Computed values

## ZnLaGeI (R-3m, #166)
PET-OMat-S+D3(BJ) (machine-learned potential) results
remark: without LO-TO splitting
highest-frequency Γ mode without LO–TO splitting: 205 1/cm

## GaIn4Au3Ba2 (P-4m2, #115), -0.5% biaxial strain parallel to (100)
DFT (r2SCAN) results
c-axis lattice parameter: 11.09 angstrom
crystallographic density Dx: 8.828 g/cm3
⟨dNN⟩: 2.939 angstrom
minimum first-shell coordination distance d_min of In: 2.736 angstrom
distance from indium to the furthest atom in its first coordination sphere: 2.822 angstrom
(100) out-of-plane strain: 0.480 %

## PbPd7Sb2 (Fmmm, #69), with the lattice vectors of Pd7PbAs2
AM05 results
remark: doubtful
density of electronic states g(E) within roughly 0.2 eV on either side of the Fermi level: 0.419 states/eV per atom

## Ba3ScAl2O9 (P-3m1)
DFT (r2SCAN) results
density of electronic states g(E) within roughly 0.4 eV on either side of the Fermi level: 0.842 states/eV per atom

## γ-WO3, +1% biaxial strain parallel to (010)
DFT (PBEsol) results
distance from tungsten to the furthest atom in its first coordination sphere: 2.106 angstrom
(010) out-of-plane strain: -0.263 %

## C14H14Cl2N2OZn (P-1)
r2SCAN+D3(BJ) results
theoretical direct gap Eg,dir: 2.072 eV

## α-SnSe (Pnma, #62), shear strain of +1.12% between the [010] and [001] directions
vdW-DF2 results
theoretical electronic band gap: 0.83 eV
measured: unstrained SnSe (orthorhombic GeS type, Pnma): band gap = 0.9 eV

## Cu3Na2O4 (Immm, #71)
DFT (PBEsol) results
theoretical electronic band gap: 0.00 eV

## CoZrAs (P4/nmm, #129), with the lattice vectors of ZrIrAs
DFT (PBEsol) results
density of electronic states g(E) within roughly 0.2 eV on either side of the Fermi level: 1.008 states/eV per atom

## Sr2YO3F (P4/nmm)
CAM-B3LYP results
theoretical direct gap Eg,dir: 7.642 eV

## Pt2VTaSe8 (P-1, #2)
PBEsol+SOC results
magnetic moment: 0.15 μB per atom

## TiCo2Al5 (P2/m)
DFT (PBEsol) results
E_f: -0.21 eV/atom

## C4H6N4O3Se2 (P-1)
HSE06+D3(BJ) results
theoretical electronic band gap: 4.23 eV

## N (R-3c, #167), shear strain of +1.2% between the [1-100] and [11-20] directions
rev-vdW-DF2 results
E_strain: 0.036 meV per atom
tangential stress: 0.016 GPa

## Cs4MoS4 (P-43m)
AM05 results
cell volume per atom: 38.1 Å³ per atom

## RhTa (P2_1/m, #11)
PET-OMat-S (machine-learned potential) results
cell volume per atom: 16.1 Å³ per atom

## Al5PAs3Sb (Imm2, #44), with the lattice vectors of Ga5PAs3Sb
HSE12s+SOC results
remark: doubtful
me*: 0.35 m_0

## Fe7Pd3 (C2/m, #12), in the ferromagnetic phase
hybrid DFT (HSE06) results
remark: doubtful: it includes the strain energy of another functional's geometry
E_f: -0.20 eV/atom

## C18H10Cl2N2O4 (P21/c)
r2SCAN+D3(BJ) results
remark: without LO-TO splitting
highest-frequency Γ mode without LO–TO splitting: 3227 1/cm

## SnCdCu2S4 (Pmm2, #25), with the lattice vectors of Cu2CdSnSe4
DFT (r2SCAN) results
theoretical electronic band gap: 0.00 eV
measured: unstrained SnCdCu2S4 (stannite, I-42m): band gap = 1.24 eV (300 K, direct, average or recommended value)

## SrPbCl6 (R-3m)
r2SCAN+rVV10 results
theoretical electronic band gap: 1.35 eV

## Pd2ScTe3 (P-3m1)
TM results
remark: doubtful: it relaxed to a cell whose proportions differ from the given one's by over 8%
cell volume per atom: 23.2 Å³ per atom

## joséite-B (Bi4Te2S), with the lattice vectors of Sb4Te2S
r2SCAN+D3(BJ) results
Hill-averaged shear modulus GH: 24.20 GPa
E_VRH: 62.61 GPa
elastic tensor component C11: 100.4 GPa
elastic tensor component C12: 34.59 GPa
elastic tensor component C13: 38.65 GPa
elastic tensor component C33: 52.72 GPa

## ZrSeTe (P2_1/m, #11)
MS2 results
remark: doubtful: it includes the strain energy of another functional's geometry
structural energy difference relative to the P1 form: 0.17 meV per atom